When TaTiMo2Al12 (I4/mmm) is calculated with rev-vdW-DF2, the electronic DOS in a window of about ±0.4 eV centered on the Fermi energy is 0.383 states/eV per atom.
When Hf2ZrNbS8 (Pm, monoclinic) is calculated with DFT (LDA), the electronic DOS in a window of about ±0.4 eV centered on the Fermi energy is 0.324 states/eV per atom.
When a neutral Sc interstitial in ScHfSb (P4/nmm) (24-atom cell) is calculated with r2SCAN+SOC, the electronic DOS in a window of about ±0.4 eV centered on the Fermi energy is 0.787 states/eV per atom.
We ran DFT (LDA) on P substituting for Te (site 4 of 4) in Hf4PtSe6Te4 (P3m1) (8.33% P) and found that its electronic DOS in a window of about ±0.4 eV centered on the Fermi energy is 0.216 states/eV per atom.
We ran DFT (PBEsol) on a Mn_Al center (6-fold site) in δ-Al3Ni2 (P-3m1, trigonal) (on 1 of 18 sublattice sites) and found that its electronic DOS in a window of about ±0.4 eV centered on the Fermi energy is 0.337 states/eV per atom, its near-EF spin polarization is 2.64 %, its total spin moment ms of the cell is 4.165 Bohr magnetons and its maximum spin magnetic moment on a single atom is 3.400 Bohr magnetons.
We ran HSE12s on RuNi8 (I4/mmm, tetragonal) and found that its electronic DOS in a window of about ±0.4 eV centered on the Fermi energy is 0.348 states/eV per atom, its near-EF spin polarization is -37.35 % and its maximum spin magnetic moment on a single atom is 2.111 Bohr magnetons.
When a neutral Ti interstitial in Ti7MoC4 (R3m) (24-atom cell) is calculated with r2SCAN-L, the electronic DOS in a window of about ±0.4 eV centered on the Fermi energy is 0.624 states/eV per atom.
When Hf3Te2 (I4/mmm, tetragonal) is calculated with rev-vdW-DF2, the electronic DOS in a window of about ±0.4 eV centered on the Fermi energy is 0.640 states/eV per atom.
We ran DFT (r2SCAN) on L12 MnNi3 and found that its electronic DOS in a window of about ±0.4 eV centered on the Fermi energy is 0.656 states/eV per atom, its near-EF spin polarization is -18.41 % and its maximum spin magnetic moment on a single atom is 3.559 Bohr magnetons. As measured, it has an ordered moment of 3.5 μB (for Mn, roughly).
We ran r2SCAN+SOC on a Mo_Ir^0 center (site 2 of 2) in VMoIr6 (P-6m2, hexagonal) (24-atom simulation cell) and found that its electronic DOS in a window of about ±0.4 eV centered on the Fermi energy is 0.557 states/eV per atom.
We ran hybrid DFT (HSE06) on Pd5SnP (P4/mmm) and found that its electronic DOS in a window of about ±0.4 eV centered on the Fermi energy is 0.326 states/eV per atom.
When a Ru_Pd center in A15 V3Pd (on 1 of 8 sublattice sites) is calculated with WC, the electronic DOS in a window of about ±0.4 eV centered on the Fermi energy is 1.267 states/eV per atom.
When a Re_Al center in CuAl2O4 (Fd-3m, cubic) (on 1 of 8 sublattice sites) is calculated with AM05, the electronic DOS in a window of about ±0.4 eV centered on the Fermi energy is 0.571 states/eV per atom, the total spin moment ms of the cell is 0.008 Bohr magnetons and the maximum spin magnetic moment on a single atom is 0.003 Bohr magnetons.
We ran DFT (r2SCAN) on FeRh5Pt4 (P4/mmm, tetragonal) (remark: not the ground state; doubtful) and found that its electronic DOS in a window of about ±0.4 eV centered on the Fermi energy is 1.292 states/eV per atom, its near-EF spin polarization is -0.65 % and its maximum spin magnetic moment on a single atom is 3.307 Bohr magnetons.
We ran AM05 on an Au_Mg^0 center in Ca3Mg2Au3 (P63/mcm, hexagonal) (32-atom simulation cell) and found that its electronic DOS in a window of about ±0.4 eV centered on the Fermi energy is 0.525 states/eV per atom.
We ran AM05 on L12 TiIr3 (Pm-3m, cubic) and found that its electronic DOS in a window of about ±0.4 eV centered on the Fermi energy is 0.734 states/eV per atom.
We ran r2SCAN-L on Au substituting for Pd in Y3IrPd2Al3 (P31m) (1 in 6) (remark: doubtful: the average over energy may be far from the value at the Fermi level itself, and can even change the other way) and found that its electronic DOS in a window of about ±0.4 eV centered on the Fermi energy is 0.694 states/eV per atom.
We ran rVV10 on an In_Se center (site 2 of 3) in HfSe3 (P21/m, monoclinic) (on 1 of 24 sublattice sites) and found that its electronic DOS in a window of about ±0.4 eV centered on the Fermi energy is 0.163 states/eV per atom.
When a V_Mg^0 center (site 4 of 4) in Mg4Ni5Sn6 (Cm, monoclinic) (45-atom simulation cell) is calculated with hybrid DFT (HSE06), the electronic DOS in a window of about ±0.4 eV centered on the Fermi energy is 0.375 states/eV per atom.
We ran DFT (PBEsol) on Ba2Au3Sn4Bi (P-4m2, tetragonal) and found that its electronic DOS in a window of about ±0.4 eV centered on the Fermi energy is 0.368 states/eV per atom.
We ran DFT (LDA) on a neutral vanadium antisite on the nickel site in VNiGa (I4mm, tetragonal) (27-atom simulation cell) and found that its electronic DOS in a window of about ±0.4 eV centered on the Fermi energy is 0.867 states/eV per atom, its near-EF spin polarization is -1.55 %, its total spin moment ms of the cell is 0.901 Bohr magnetons and its maximum spin magnetic moment on a single atom is 0.539 Bohr magnetons.
When C54 TiSi2 is calculated with optB86b-vdW, the electronic DOS in a window of about ±0.4 eV centered on the Fermi energy is 0.367 states/eV per atom.
When Cu2RhAl3 (P4/mmm, tetragonal) is calculated with DFT (PBEsol), the electronic DOS in a window of about ±0.4 eV centered on the Fermi energy is 0.325 states/eV per atom.
We ran DFT (r2SCAN) on a Pd_Ni center in TaNi4Cu (F-43m, cubic) (on 1 of 16 sublattice sites) and found that its electronic DOS in a window of about ±0.4 eV centered on the Fermi energy is 0.676 states/eV per atom.